PBE predicts that ErPdAl (P-62m, no. 189) has a formation energy from the elements of -0.88 eV atom⁻¹.
r2SCAN+rVV10 gives Ba2AuAs (R-3m, no. 166) (spin polarisation off) a formation energy from the elements of -1.06 eV atom⁻¹.
r2SCANh predicts that Pb2ZnWO6 (C2, no. 5) has a formation energy from the elements of -1.78 eV atom⁻¹.
r2SCAN gives Ra2BaWO6 (I4/m, no. 87) a formation energy from the elements of -2.85 eV atom⁻¹.
r2SCAN predicts that CaMnO3 (Pnma, no. 62) has a formation energy from the elements of -2.62 eV atom⁻¹. Experimentally, it has a formation enthalpy of -1238 kJ/mol (powder).
HSEsol gives Hg3Te2S (Imm2, no. 44) a formation energy from the elements of -0.25 eV atom⁻¹.
PBE gives BaCo2N2 (I4/mcm) a formation energy from the elements of -0.38 eV atom⁻¹.
r2SCAN gives EuRuIrAs2 (I-4m2) a formation energy from the elements of -0.77 eV atom⁻¹.